Mg2GeO4 (Fd-3m, cubic), magnesium-site lutetium (Lu(Mg)), 1/8 substitution; PBEsol; calculated widest gap in the density of states around EF: 2.543 eV; calculated ε(lowest unoccupied) − ε(highest occupied): 0.000 eV; vs expt.: Mg2GeO4 (spinel, Fd-3m): optical gap = 5.1 eV (film, spectroscopic ellipsometry)
clinoenstatite-type MgGeO3, germanium-site silicon (Si(Ge)), 1/8 substitution; RS-DDH; calculated widest gap in the density of states around EF: 6.147 eV; calculated ε(lowest unoccupied) − ε(highest occupied): 6.147 eV; vs expt.: undoped MgGeO3 (Pbca): optical gap = 5.68 eV (polycrystal, 295 K, diffuse reflectance)
ZrSHCl (R3m, rhombohedral), neutral zirconium vacancy defect (Vac(Zr)), 28-site supercell; HLE17; calculated widest gap in the density of states around EF: 1.883 eV; calculated ε(lowest unoccupied) − ε(highest occupied): 0.210 eV
Li2MnBr5 (Cm, monoclinic), manganese-site titanium (Ti(Mn)), 1/4 substitution; PBEsol (remark: doubtful: the moment doesn't fit the electron count, so bands are partly filled on this k-mesh); calculated widest gap in the density of states around EF: 0.690 eV; calculated ε(lowest unoccupied) − ε(highest occupied): 0.000 eV
Sr3AlO4H (I4/mcm, tetragonal), neutral aluminum vacancy defect (Vac(Al)), 36-site supercell; vdW-DF2; calculated widest gap in the density of states around EF: 4.338 eV; calculated ε(lowest unoccupied) − ε(highest occupied): 0.072 eV
corundum (Al2O3), aluminum-site phosphorus (P(Al)), 1/16 substitution; M05-2X; calculated widest gap in the density of states around EF: 8.221 eV; calculated ε(lowest unoccupied) − ε(highest occupied): 8.221 eV; vs expt.: undoped Al2O3 (α, R-3c): band gap = 8.7 eV (single crystal)
4H-SnS2 (P63mc); HSE06+D3(BJ); calculated widest gap in the density of states around EF: 2.030 eV; calculated ε(lowest unoccupied) − ε(highest occupied): 2.030 eV; vs expt.: band gap = 2.22 eV (4-layer polytype, optical absorption)
P2WO8, Si substituting for P in a sheet, 1 in 6; PBEsol (remark: doubtful: the cell isn't fully relaxed); calculated widest gap in the density of states around EF: 1.728 eV; calculated ε(lowest unoccupied) − ε(highest occupied): 0.000 eV
NiV2F12 (P-1, triclinic), neutral vanadium vacancy defect (Va(V)), 45-site supercell; DD-r2SCANH (remark: doubtful); calculated widest gap in the density of states around EF: 2.373 eV
matlockite-type BaFI (P4/nmm, tetragonal), fluorine-site sulfur (S(F)), 1/8 substitution; PBEsol+D3(BJ); calculated widest gap in the density of states around EF: 3.207 eV; calculated ε(lowest unoccupied) − ε(highest occupied): 0.000 eV
Mg2GeSiN4 (Pmn21); r2SCAN; calculated widest gap in the density of states around EF: 3.068 eV; calculated ε(lowest unoccupied) − ε(highest occupied): 3.068 eV
Cs2IrOCl5 (Cmcm, orthorhombic); HISS; calculated widest gap in the density of states around EF: 3.558 eV; calculated ε(lowest unoccupied) − ε(highest occupied): 3.558 eV; highest spin magnetic moment among all atomic sites: 0.879 μB
Li4Ti5O12 (C2/c, monoclinic); DD-r2SCANH; calculated widest gap in the density of states around EF: 5.171 eV; calculated ε(lowest unoccupied) − ε(highest occupied): 5.171 eV; vs expt.: Li4Ti5O12 (alloy, Fd-3m): band gap = 3.14 eV (film, 295 K, spectroscopic ellipsometry)
LiTiP2O7 (P2_1, monoclinic), phosphorus-site silicon (Si(P)) (site 2 of 2), 1/8 substitution; B3LYP; calculated widest gap in the density of states around EF: 2.849 eV; calculated ε(lowest unoccupied) − ε(highest occupied): 0.571 eV; total spin moment per cell: 3 μB; highest spin magnetic moment among all atomic sites: 0.760 μB
YSc4In3N8 (Cm, monoclinic), nitrogen-site phosphorus (P(N)) (site 7 of 8), 1/16 substitution; DD-RSH-CAM; calculated widest gap in the density of states around EF: 2.145 eV; calculated ε(lowest unoccupied) − ε(highest occupied): 2.145 eV
Ga7As5Sb2 (P1), neutral O interstitial, 28-atom cell; PBEsol0; calculated widest gap in the density of states around EF: 1.467 eV; calculated ε(lowest unoccupied) − ε(highest occupied): 1.467 eV
In7P5Sb2 (P1), neutral P-on-Sb antisite (site 1 of 2), 28-atom cell; B3LYP; calculated widest gap in the density of states around EF: 0.841 eV; calculated ε(lowest unoccupied) − ε(highest occupied): 0.841 eV
GaBPAs (R3m, rhombohedral), neutral boron antisite on the arsenic site (B(As)), -1.2% biaxial epitaxial strain on (0001) (ordered-phase indexing), 28-atom simulation cell; HSE06; calculated widest gap in the density of states around EF: 0.950 eV; calculated ε(lowest unoccupied) − ε(highest occupied): 0.000 eV
InAl5P2As4 (P1, triclinic), arsenic-site germanium (Ge(As)) (site 1 of 4), 1/8 substitution; r2SCAN+D3(BJ); calculated widest gap in the density of states around EF: 1.401 eV; calculated ε(lowest unoccupied) − ε(highest occupied): 0.000 eV
Cd5SSe4 (Cm), Zn substituting for Cd (site 1 of 5), 1 in 15; PBEsol+D3(BJ); calculated widest gap in the density of states around EF: 0.553 eV; calculated ε(lowest unoccupied) − ε(highest occupied): 0.553 eV
Pt2SSe3, sheet; HISS; calculated widest gap in the density of states around EF: 2.312 eV; calculated ε(lowest unoccupied) − ε(highest occupied): 2.312 eV
KB3S5 (P1, triclinic), boron-site gallium (Ga(B)) (site 2 of 3), 1/12 substitution; LDA; calculated widest gap in the density of states around EF: 2.468 eV; calculated ε(lowest unoccupied) − ε(highest occupied): 2.468 eV
MnZnTi2O6 (R3, rhombohedral); HSEsol; calculated widest gap in the density of states around EF: 3.127 eV; calculated ε(lowest unoccupied) − ε(highest occupied): 3.127 eV; highest spin magnetic moment among all atomic sites: 4.527 μB
corundum-type In2O3 (R-3c); HSE06; calculated widest gap in the density of states around EF: 2.743 eV; calculated ε(lowest unoccupied) − ε(highest occupied): 2.743 eV; vs expt.: optical gap = 3.7 eV (corundum (α))